Calculated properties

Ti2Nb2N3 in Pmma; DFT-r2SCAN; net magnetization 0.00 μB per atom
Cu2Ir13O30 in Pm; DFT-r2SCAN; mean surface energy of the equilibrium morphology 1.08 J/m^2; surface area fraction of the dominant form on the equilibrium crystal shape 54 %; Wulff shape flatness 2.33; Wulff shape elongation 1.25; sphericity of the Wulff shape 0.77; formation energy of a 5-nanometer particle -0.751 eV per atom
ZrO2 in Pbcn; DFT-HSE06; calculated direct band gap 5.96 eV [experimental value: ZrO2 (monoclinic, P21/c): smallest direct gap = 5.3 eV (electron energy loss spectroscopy)]
PbCu₁₅Zn₈GaSn₇S₃₂ in P1, No. 1, compare: mixture; LDA against the same mixture relaxed again; LDA energy relative to the mixture of competing phases 29 meV per atom